keatite (SiO2) (P43212)
functional: HSE06 hybrid DFT
computed E_gap: 7.57 eV
experimental value: SiO2 (phase not stated): band gap = 9.0 eV (indirect)

cubic Ca₃ZnTe₄ (P-43m)
functional: r²SCAN+rVV10
computed E_gap: 2.15 eV

schafarzikite-type zinc antimonite
functional: an optimally tuned hybrid with spin-orbit coupling
computed E_gap: 4.18 eV

sillimanite (Al₂SiO₅) (Pnma)
functional: r²SCAN+rVV10
computed E_gap: 5.92 eV
experimental value: band gap = 9.1 eV (single crystal, XPS valence edge plus core-level electron energy loss onset)

Zn3CoFe8O16 (P-4m2)
functional: HSE06 hybrid DFT
computed E_gap: 2.49 eV

triclinic CuTiPS₅ (P-1), start: r²SCAN
functional: GW (G0W0 from r²SCAN)
computed E_gap: 1.65 eV

orthorhombic sodium monouranate (Na₂UO₄) (Pbam)
functional: an optimally tuned hybrid with spin-orbit coupling
computed E_gap: 4.37 eV

triclinic Ga₂Si₄O₁₁ (P1)
functional: DD-RSH-CAM with spin-orbit coupling
computed E_gap: 8.50 eV